Task: estimate the BEEF-vdW result for monoclinic ordered Zr0.5Ti0.5Se2 (P2/m, No. 10) (remark: doubtful: it relaxed to a cell whose proportions differ from the given one's by over 8%).
Answer: near-Fermi-level density of states (DOS, window half-width ≈ 0.2 eV) 0.160 states/eV per atom

Task: estimate the MACE-MPA-0 (machine-learned potential) result for rhombohedral AuFeF6 (R-3, No. 148) (under biaxial strain of -1.6% in the (10-10) plane).
Answer: volume 16.0 Å3/atom

Experiment gives unstrained BaZnO2 (P3121) a volume of 17.00 Å³/atom (diffraction).
Q: What does r2SCAN+SOC give for trigonal barium zincate (P3_121, No. 152) (ε_[0001] = -1.2%, uniaxial)?
A: The volume is 16.7 Å3/atom.

Q: What does AM05 give for rock-salt titanium carbide (Fm-3m, No. 225) (ε_[001] = +0.75%, uniaxial)?
A: The near-Fermi-level density of states (DOS, window half-width ≈ 0.2 eV) is 0.150 states/eV per atom, the average v_F is 5.587 10⁵ m/s, the polarization-averaged intraband plasma energy is 3.565 eV, the ab-plane unscreened plasma frequency is 3.562 eV, the Drude plasma energy ħω_p along the c axis is 3.570 eV and the direction-averaged resistivity scaling figure of merit (ρ_0λ) is 23.86 10⁻¹⁶ Ω m².